Within DFT (PBE), WMoC (#18) is found to have an atomic volume of 12.6 Å³/atom.

Within SevenNet-0 (machine-learned potential), PdSi (P4/nmm) is found to have an atomic volume of 14.4 Å³/atom. As measured, PdSi (Pnma) has a volume of 14.51 Å³/atom (diffraction).

CdZn4S4Se (R3m) was studied in PET-OMAD-S (machine-learned potential), where its atomic volume equals 20.8 Å³/atom.

Be2BrCl3 (#8) was studied in r2SCAN+D3(BJ), where its atomic volume equals 23.0 Å³/atom.